DFT results

r2SCAN+SOC run on antifluorite lithium selenide, external pressure of 6 GPa finished: atomic volume = 15.7 A^3/atom [expt.: Li2Se (Fm-3m) at ambient pressure: volume = 18.05 Å³/atom (diffraction)]
DFT-LDA run on BeTe (space group F-43m), at 4 GPa finished: atomic volume = 20.3 A^3/atom
GGA-PBEsol run on rock-salt BaTe (space group Fm-3m), at 1 GPa finished: atomic volume = 40.7 A^3/atom [expt.: BaTe (Fm-3m) at ambient pressure: volume = 42.62 Å³/atom (diffraction)]
GGA-PBE run on tetragonal TiTa2VC4 (space group P4/mmm, No. 123) finished: atomic volume = 10.5 A^3/atom
PET-OMAD-S (machine-learned potential) run on tetragonal ScAg2 (space group I4/mmm, No. 139) finished: atomic volume = 18.0 A^3/atom
SCAN run on Au (space group Fm-3m) finished: atomic volume = 17.1 A^3/atom [expt.: volume = 16.88 Å³/atom (293 K, diffraction)]
DFT-LDA run on zinc-blende SiGe (space group F-43m), at 0.5 GPa finished: atomic volume = 20.5 A^3/atom
PET-OMAD-S (machine-learned potential) run on hexagonal silicon carbide (space group P-6m2, No. 187) finished: atomic volume = 8.9 A^3/atom [expt.: SiC (R3m): volume = 10.33 Å³/atom (diffraction)]
PET-OMAD-S (machine-learned potential) run on OsO2 (space group P42/mnm), +2% biaxial strain in the (001) plane finished: atomic volume = 10.8 A^3/atom [expt.: unstrained OsO2 (P42/mnm): volume = 10.75 Å³/atom (diffraction)]
GGA-PBEsol run on hexagonal NaMg5 (space group P-62m, No. 189) finished: atomic volume = 23.8 A^3/atom
GGA-PBEsol run on NiCuAl (space group P3m1) finished: atomic volume = 12.0 A^3/atom
GGA-PBE run on tetragonal ScGa2AlN4 (space group P-4m2, No. 115) finished: atomic volume = 12.2 A^3/atom
rigid-ion Morse (force field) run on scheelite-type zirconium orthosilicate finished: atomic volume = 9.9 A^3/atom [expt.: volume = 10.09 Å³/atom (diffraction)]
SevenNet-0 (machine-learned potential) run on rhombohedral KO3Br (space group R3m, No. 160), under biaxial strain of +3.6% in the (0001) plane finished: atomic volume = 19.1 A^3/atom [expt.: unstrained KO3Br (R3m): volume = 16.95 Å³/atom (diffraction)]
DFT-LDA run on L12 TaRh3 (space group Pm-3m) finished: atomic volume = 14.0 A^3/atom [expt.: volume = 14.38 Å³/atom (diffraction)]
r2SCAN+D3(BJ) run on trigonal InAl2P3 (space group P3m1, No. 156) finished: atomic volume = 21.8 A^3/atom
LDA+SOC run on rock-salt lead(II) selenide (space group Fm-3m, No. 225) finished: atomic volume = 27.5 A^3/atom [expt.: volume = 28.67 Å³/atom (298 K, diffraction)]
GFN1-xTB (tight binding) run on hexagonal ordered Si0.5Sn0.5 (space group P-6m2, No. 187), under biaxial strain of -2.4% in the (0001) plane finished: atomic volume = 26.6 A^3/atom
optB88-vdW run on half-Heusler ScPdSb, external pressure of 1.5 GPa finished: atomic volume = 21.5 A^3/atom
RPBE run on β-cristobalite silicon dioxide (space group I-42d, No. 122) finished: atomic volume = 14.7 A^3/atom [expt.: SiO2 (P3221): volume = 13.03 Å³/atom (diffraction)]
r2SCAN meta-GGA run on rhombohedral SnCN2 (space group R-3m, No. 166) finished: atomic volume = 16.2 A^3/atom
r2SCAN meta-GGA run on B2 cobalt aluminide, under biaxial strain of +1.6% in the (001) plane finished: atomic volume = 11.5 A^3/atom
PET-OMAD-S (machine-learned potential) run on orthorhombic ScNi2Si2 (space group Fmmm, No. 69) finished: atomic volume = 13.6 A^3/atom
GGA-PBEsol run on NaSbF6 (space group Fm-3m), at 5 GPa finished: atomic volume = 16.1 A^3/atom [expt.: NaSbF6 (Fm-3m) at ambient pressure: volume = 17.13 Å³/atom (diffraction)]
GGA-PBE run on CsCl-type ruthenium monosilicide finished: atomic volume = 12.6 A^3/atom
GGA-PBEsol run on rock-salt ScS (space group Fm-3m) finished: atomic volume = 17.0 A^3/atom [expt.: volume = 17.23 Å³/atom (diffraction)]
r2SCAN meta-GGA run on tetragonal SnZnS2 (space group P-4m2, No. 115) finished: atomic volume = 25.6 A^3/atom
GGA-PBEsol run on cubic ordered Na0.25Li0.75Cl (space group Pm-3m, No. 221) finished: atomic volume = 17.9 A^3/atom
PET-OMat-S (machine-learned potential) run on fcc Ir (space group Fm-3m), +3% biaxial strain in the (001) plane finished: atomic volume = 15.0 A^3/atom [expt.: unstrained Ir (Fm-3m): volume = 14.15 Å³/atom (diffraction)]
DFT-LDA run on hexagonal ordered Hf0.5Ti0.5N (space group P-6m2, No. 187) finished: atomic volume = 10.1 A^3/atom
GFN1-xTB (tight binding) run on α-Ti (space group P63/mmc), at 3 GPa finished: atomic volume = 17.9 A^3/atom [expt.: Ti (P63/mmc) at ambient pressure: volume = 17.64 Å³/atom (diffraction)]
DFT-LDA run on trigonal niobium subcarbide (space group P-3m1, No. 164), external pressure of 6 GPa finished: atomic volume = 13.3 A^3/atom